1. WS3 (Pm-3m), +2.4% biaxial strain in the (111) plane: r²SCAN (remark: doubtful) min. optical phonon freq. at Γ (imag. as negative) -89.86 cm⁻¹
2. PdNi (R-3m): LDA lattice constant a 2.630 Å, c-axis lattice parameter 12.39 Å, ρ 11.09 g/cc, average nearest-neighbour interatomic distance 2.563 Å
3. LaCuPb (P63/mmc, no. 194): PBEsol ρ 9.142 g/cc, average nearest-neighbour interatomic distance 2.894 Å, lattice constant a 4.624 Å, c-axis lattice parameter 8.035 Å, mean distance d_avg of the 3 nearest atoms from the Pb site 2.670 Å
4. BiIn2GaO6 (R3, no. 146): PBE volume 13 Å³/atom
5. rocksalt MgS (Fm-3m, no. 225): PBE computed direct gap Eg,dir 3.603 eV
6. Sn2SSe (P4/mmm): PET-OMAD-S (machine-learned potential) B0 48 GPa
7. In2AlGaO6 (R3, no. 146), +2.4% biaxial strain in the (0001) plane: PBE+D3(BJ) computed direct gap Eg,dir 1.791 eV
8. Re2Cr (P-3m1, no. 164): PBE electronic DOS in a window of about ±0.2 eV centered on the Fermi energy 1.110 states/eV per atom
9. Mn2SbBr (P3m1): optB88-vdW volume 24 Å³/atom
10. PbCdS2O6 (Pm, no. 6), +2% uniaxial strain along [001]: PBEsol strain energy 0.468 meV per atom, axial stress under uniaxial loading (tensile positive) 0.692 GPa
11. wurtzite ZnSe (P63mc): PET-OMat-S (machine-learned potential) elastic tensor component C44 22.94 GPa
12. olivine LiMnPO4: PW91 volume 11 Å³/atom [measured: volume = 10.81 Å³/atom (diffraction)]
13. LaH2Cl (P6/mmm, no. 191): PBEsol (remark: without LO-TO splitting) maximum zone-center phonon frequency (no LO-TO splitting) 1153 cm⁻¹
14. ZrPtS2Se2 (C2/m, no. 12): PBE+D3(BJ) ρ 6.724 g/cc, average nearest-neighbour interatomic distance 2.493 Å, lattice constant a 12.27 Å, unit-cell edge length b 3.680 Å, c-axis lattice parameter 5.947 Å, lattice parameter β (conventional cell) 110.8 deg
15. WMoTe4, sheet: revTPSS conduction band minimum below the vacuum level 3.6 eV
16. Pb2SeTe (C2/m, no. 12), P2/m order with 50% unlike pairs: PET-MAD-S 1.6 (machine-learned potential) total-energy difference E − E(ordered R-3m) -0.007 meV per atom
17. In2Al5As7 (I-4m2): PET-MAD-S 1.6 (machine-learned potential) elastic tensor component C44 45.69 GPa
18. BiSbSeTe2 (R3m): PET-OMat-S+D3(BJ) (machine-learned potential) volume 31 Å³/atom
19. hcp Cu (P63/mmc, no. 194), +2% uniaxial strain along [11-20]: PBE volume 12 Å³/atom [measured: unstrained Cu (Fm-3m): volume = 11.58 Å³/atom (diffraction)]
20. Al (Fm-3m): PBE B0 79 GPa [measured: bulk modulus = 75 GPa (pure, soft)]
21. Ba2HfZrO6 (P4/mmm, no. 123), -2.4% biaxial strain in the (110) plane: PBEsol volume 14 Å³/atom
22. Suzuki phase Li6MgF8, -2% biaxial strain in the (110) plane: PBEsol ρ 2.741 g/cc, average nearest-neighbour interatomic distance 1.968 Å, d_min(F–first shell) 1.930 Å, first-shell F bond distance (max.) 2.051 Å, perpendicular strain ε⊥ along the (110) normal 1.102 %
23. Hf2Nb3N5 (I4/mmm): PBEsol formation enthalpy -1.5 eV atom⁻¹
24. cubic ScB12, -1.5% biaxial strain in the (110) plane: PET-MAD-S 1.6 (machine-learned potential) strain energy 6.106 meV per atom, average of the two in-plane principal stresses (tension taken as positive) -8.672 GPa
25. Co3NiSi8 (I4/mmm, no. 139), +2.25% biaxial strain in the (001) plane: PBEsol electronic DOS in a window of about ±0.4 eV centered on the Fermi energy 0.272 states/eV per atom, strain energy 8.725 meV per atom, average of the two in-plane principal stresses (tension taken as positive) 5.109 GPa
26. CoNi7Si3Ge (Pm), -1.2% uniaxial strain along [001]: PBEsol volume 11 Å³/atom
27. cubic LaAlO3 (Pm-3m, no. 221), -1.5% biaxial strain in the (110) plane: PET-OMat-S (machine-learned potential) strain energy 6.789 meV per atom, average of the two in-plane principal stresses (tension taken as positive) -6.738 GPa
28. Pb3Ti2SiO9 (P4/mmm): revPBE formation enthalpy -2.1 eV atom⁻¹
29. Si5C3Ge2 (R3m, no. 160), +1.12% shear strain between [0001] and [1-100]: PBEsol average nearest-neighbour interatomic distance 1.991 Å, d_min(Ge–first shell) 2.301 Å, first-shell Ge bond distance (max.) 2.402 Å
30. RuNi2Si6 (P-3m1, no. 164): PBE volume 14 Å³/atom
31. TaNb3C4 (P-6m2): rSCAN (remark: doubtful) electronic DOS in a window of about ±0.2 eV centered on the Fermi energy 0.398 states/eV per atom
32. TlMnGe2O6 (C2/c): r²SCAN largest local magnetic moment (spin contribution) 3.810 μ_B